At the r2SCAN level, monoclinic KCO<sub>2</sub>(NO<sub>3</sub>) (space group Pm, #6) shows a volume per atom of 17 A^3/atom. At the PBEsol level, La3HoO4Te2 (space group Amm2) shows a volume per atom of 21 A^3/atom. At the r2SCAN+rVV10 level, hexagonal ArAs<sub>2</sub> (space group P6<sub>3</sub>/mmc, #194) shows a volume per atom of 30 A^3/atom. According to r2SCAN+rVV10, monoclinic CaGeTe<sub>2</sub> (space group Pm, #6) has a volume per atom of 31 A^3/atom. According to r2SCAN, orthorhombic Ti<sub>2</sub>TaC<sub>3</sub> (space group Immm, #71) has a volume per atom of 10 A^3/atom. At the r2SCAN+rVV10 level, antifluorite K2PtCl6 shows a volume per atom of 25 A^3/atom. Experiment gives it a volume of 25.14 Å³/atom (100 K, diffraction). According to r2SCAN, orthorhombic NaPbScS<sub>3</sub> (space group Imm2, #44) has a volume per atom of 23 A^3/atom. At the r2SCAN+rVV10 level, orthorhombic Li<sub>5</sub>NBr<sub>2</sub> (space group Immm, #71) shows a volume per atom of 17 A^3/atom.